Simulation summary

FePdNi6 (P4/mmm), +1.5% biaxial strain in the (001) plane by EAM (force field) => energy difference ΔE with respect to the unstrained lattice 2.257 meV per atom, mean in-plane stress σ$_{∥}$ (positive = tensile) 1.958 GPa
Ga3AlB2N6 (Cm), at 2.5 GPa by rev-vdW-DF2 => cell volume per atom 11.5 Å^3/atom
Ba$_{2}$O$_{6}$SnZr (P4/mmm), -1% axial strain in the [001] direction by GGA-PBE => calculated min. direct gap 2.767 eV [experimental value: unstrained BaZr0.5Sn0.5O3 (alloy, Pm-3m): band gap = 4.2 eV (UV-vis diffuse reflectance at room temperature)]
MnFe2Pd3Ni6 (Pmm2), +0.8% biaxial strain in the (001) plane by vdW-DF-C09 => net magnetization 1.18 μB per atom
ordered Na$_{0.5}$Li$_{0.5}$AsSe$_{2}$ (Cm), +2% axial strain in the [010] direction by LDA => calculated VBM–CBM gap 0.48 eV
CNa$_{6}$Se (R-3m) by GGA-PBEsol => lattice constant a 4.687 Å, lattice constant c 33.81 Å, volumetric mass density 1.773 g/cm3, mean nearest-neighbor separation 2.649 Å
ordered GaAs$_{0.4}$Sb$_{0.6}$ (R3m), uniaxial strain ∥ [0001]: +3%, transverse dimensions constant by GGA-PBE => mean nearest-neighbor separation 2.607 Å, minimum distance from As to its nearest neighbors 2.529 Å, longest As–X distance (X = first-shell neighbor) 2.592 Å
Si2C (P3m1) by GGA-PBEsol => calculated VBM–CBM gap 0.00 eV
BePb$_{2}$Sn$_{2}$Te$_{5}$ (P4mm) by GGA-PBEsol => ΔH$_{f}$ -0.01 eV per atom
MoNb (Cmmm) by TPSS => density of states N(E) averaged over approximately E$_{F}$ ± 0.2 eV 0.644 states/eV per atom, avg. Fermi velocity v$_{F}$ 7.448 10⁵ m/s
ordered Sr$_{0.5}$Ca$_{0.5}$HfO$_{3}$ (I-42m) by GGA-PBE (remark: without LO-TO splitting) => maximum zone-center phonon frequency (no LO-TO splitting) 801 cm^-1
ordered Ge$_{0.5}$Sn$_{0.5}$N (R-3m) by rVV10 (remark: without LO-TO splitting) => maximum zone-center phonon frequency (no LO-TO splitting) 436 cm^-1
InNO$_{4}$ (P3$_{1}$21) by GGA-PBEsol => m$_{e}$* 0.32 m0
ordered In$_{0.75}$Ga$_{0.125}$Al$_{0.125}$N (P3m1), +3% (0001) biaxial strain, out-of-plane dimension fixed by LDA (remark: doubtful: the gap is so narrow that the bands may be inverted) => directionally averaged hole effective mass (harmonic mean) 1.100 m0
ordered TaS$_{0.5}$Se$_{1.5}$ (R3m), -1.5% equibiaxial strain in (0001) by LDA (remark: doubtful) => density of states N(E) averaged over approximately E$_{F}$ ± 0.4 eV 0.635 states/eV per atom
BaHfInSi2 (Cmmm), at 0.5 GPa by GGA-PBE => lattice constant a 10.90 Å, unit-cell edge length b 11.47 Å, lattice constant c 3.887 Å, volumetric mass density 6.653 g/cm3, mean nearest-neighbor separation 2.772 Å, minimum distance from Si to its nearest neighbors 2.349 Å
Nb2Ti2Se5Te3 (Pm) by r²SCAN => calculated VBM–CBM gap 0.00 eV
Ba$_{2}$Cu$_{3}$LuO$_{6}$ (P4/mmm), -2% equibiaxial strain in (110) by r²SCAN => density of states N(E) averaged over approximately E$_{F}$ ± 0.4 eV 0.269 states/eV per atom, energy difference ΔE with respect to the unstrained lattice 7.517 meV per atom, mean in-plane stress σ$_{∥}$ (positive = tensile) -4.392 GPa
WMo3S8 (P-6m2), +1% biaxial strain in the (0001) plane by PBE+D3(BJ) => lattice constant a 3.181 Å, lattice constant c 24.09 Å, volumetric mass density 5.729 g/cm3, mean nearest-neighbor separation 2.408 Å, minimum distance from S to its nearest neighbors 2.406 Å, longest S–X distance (X = first-shell neighbor) 2.413 Å
AsCs$_{2}$SeY (P-6m2), +2.4% axial strain in the [11-20] direction by GGA-PBEsol => lattice constant a 4.673 Å, volumetric mass density 3.972 g/cm3, mean nearest-neighbor separation 3.107 Å, minimum distance from As to its nearest neighbors 2.728 Å, longest As–X distance (X = first-shell neighbor) 2.733 Å, mean lateral strain ε$_{lat}$ -1.281 %
AsClTa, two-dimensional (2D) nanosheet by r²SCAN => lowest ω$_{opt}$(Γ) (< 0 if imaginary) 92.74 cm^-1
Bi2O2Se (R-3m) by PBE+D3(BJ) => lattice constant a 3.789 Å, lattice constant c 24.37 Å, volumetric mass density 8.695 g/cm3, mean nearest-neighbor separation 2.459 Å
ordered Mg$_{0.8}$Zn$_{0.2}$O (I4/m) by GGA-PBE => m$_{e}$* 0.32 m0
CrTiHfN3 (I4mm) by GGA-PBEsol => net magnetization 0.34 μB per atom
KAuRe2O8 (I-4) by revPBE => m$_{e}$* 0.72 m0
MoSSe, sheet, +2% uniaxial strain in its plane, at right angles to a shortest lattice vector, other dimensions held by GGA-PBEsol => energy difference ΔE with respect to the unstrained lattice 4.277 meV per atom, uniaxial stress (tension positive) 2.425 N/m
CdCuO$_{2}$ (P3m1), +2.4% axial strain in the [0001] direction by rSCAN => net magnetization 0.24 μB per atom
P$_{2}$W (C2/m), -1.5% axial strain in the [010] direction by PET-MAD-S 1.6 (machine-learned potential) => cell volume per atom 14.6 Å^3/atom [experimental value: unstrained P2W (C2/m): volume = 14.60 Å³/atom (diffraction)]
La$_{3}$LuO$_{6}$ (P3m1) by GGA-PBE (remark: doubtful) => directionally averaged hole effective mass (harmonic mean) 5.138 m0
layered α-AlLiO$_{2}$, -0.75% equibiaxial strain in (0001) by GGA-PBE => directionally averaged hole effective mass (harmonic mean) 1.727 m0
Ge2PbC3 (P3m1) by LDA => density of states N(E) averaged over approximately E$_{F}$ ± 0.2 eV 0.189 states/eV per atom
W2Mo2SSe7 (P3m1), -1% biaxial strain in the (0001) plane by PBE+D3(BJ) => directionally averaged hole effective mass (harmonic mean) 1.100 m0, energy difference ΔE with respect to the unstrained lattice 3.046 meV per atom, mean in-plane stress σ$_{∥}$ (positive = tensile) -2.434 GPa